Simulation summary

With r2SCAN meta-GGA, we obtain for CuAu-I GaAlAs2 a volume of 22.8 A^3/atom.
With r2SCAN meta-GGA, we obtain for LiSc4Se5 in #87 a volume of 20.2 A^3/atom.
Calculations on Ba7BiRu16O48 in P31m with r2SCAN meta-GGA yield a volume of 14.7 A^3/atom.
With r2SCAN meta-GGA, we obtain for Hf5Rh3 in #193 a volume of 18.7 A^3/atom.
With r2SCAN+rVV10, we obtain for Hg2SeS in #160 a volume of 27.3 A^3/atom.
With r2SCAN+U, we obtain for PbCo7B16O32 in C2 a volume of 8.3 A^3/atom.
With r2SCAN+rVV10, we obtain for TlSbCl4 in #14 a volume of 29.2 A^3/atom.
With r2SCAN+rVV10, we obtain for HgCd2Se2S in Cmc21 a volume of 27.4 A^3/atom.
Calculations on RaCo2V2O8 in I41/acd with r2SCAN+U yield a volume of 12.8 A^3/atom.
With HSEsol, we obtain for BaV2O6 in #21 a volume of 15.3 A^3/atom.
Calculations on Co2Si(P2O7)2 in #15 with r2SCAN+U yield a volume of 11.9 A^3/atom. As measured, Co2Si(P2O7)2 (C2/c) has a volume of 11.89 Å³/atom (293 K, diffraction).
With r2SCAN meta-GGA, we obtain for YZr2N2 in #71 a volume of 15.9 A^3/atom.
Calculations on SrSiTeO6 in P312 with HSE06 hybrid DFT yield a volume of 12.8 A^3/atom.
With r2SCAN+rVV10, we obtain for KAuGa3 in I4mm a volume of 21.3 A^3/atom.
With HSE06+D3, we obtain for ZnO in F-43m a volume of 11.7 A^3/atom. In the lab, ZnO (P63mc) shows a volume of 11.90 Å³/atom (293 K, diffraction).
With r2SCAN+rVV10, we obtain for Ag4SiO4 in P42/n a volume of 14.2 A^3/atom. In the lab, Ag4SiO4 (P42/n) shows a volume of 14.75 Å³/atom (diffraction).
With r2SCAN+rVV10, we obtain for RbPr2Te3 in #164 a volume of 36.8 A^3/atom.
With HSE06 hybrid DFT, we obtain for KGaSb4 in #62 a volume of 33.4 A^3/atom.
Calculations on RuTaO4 in #12 (nonmagnetic calculation) with r2SCAN meta-GGA yield a volume of 11.2 A^3/atom.
With r2SCAN+rVV10, we obtain for orthorhombic perovskite YInO3 a volume of 12.8 A^3/atom. Measurements on YInO3 (P63cm) find a volume of 13.86 Å³/atom (diffraction).
With r2SCANh, we obtain for Zn12SnSi5O24 in P1 a volume of 12.7 A^3/atom.
Calculations on Hf24InSi15 in #44 with r2SCAN meta-GGA yield a volume of 18.2 A^3/atom.
With DFT-LDA, we obtain for NiPt3Si4 in #11 a volume of 13.9 A^3/atom.
With DFT (PBEsol), we obtain for Cr3Si-type Nb3Si a volume of 16.2 A^3/atom. When Nb3Si (Pm-3m) is measured, the volume is 18.79 Å³/atom (diffraction).